4H-SnS$_2$ [P6$_3$mc, #186], [1$\bar{1}$00], [11$\bar{2}$0] shear strain component = +2.25% by PET-OMat-S+D3(BJ) (machine-learned potential) (remark: without LO-TO splitting) → highest Γ-point phonon frequency 358 1/cm [expt.: unstrained SnS2 (P-3m1): highest zone-centre phonon = 339 cm⁻¹ (single crystal, room-temperature far-infrared reflectivity)]
Sn$_2$Mn$_2$Ba [I4/mmm, #139], [100], [001] shear strain component = +0.75% by DFT-PBEsol → net magnetic moment μ 0.00 μB/atom
Y$_4$C$_3$ [I$\bar{4}$3d, #220] by DFT (r2SCAN) → conduction-band effective mass 0.22 m_e
CaAgPO4 [I-4] by AM05 → calculated minimum direct energy gap 2.877 eV
Li$_2$RbAs [R$\bar{3}$m, #166] by WC → bulk modulus K 19 GPa
InGeSb [P6$_3$mc, #186] by DFT (r2SCAN) → formation energy 0.10 eV atom⁻¹
Zn$_2$As$_2$O$_7$ [C2/m, #12], at 15 gigapascals by DFT (r2SCAN) → calculated E$_{gap}$ 3.25 eV
Na [Im$\bar{3}$m, #229], under biaxial strain of -2.25% in the (111) plane by rVV10 → bulk resistivity × MFP, basal plane 13.27 10⁻¹⁶ Ω m², ρλ figure of merit for c-axis transport 13.29 10⁻¹⁶ Ω m², average in-plane stress (tensile positive) -0.368 GPa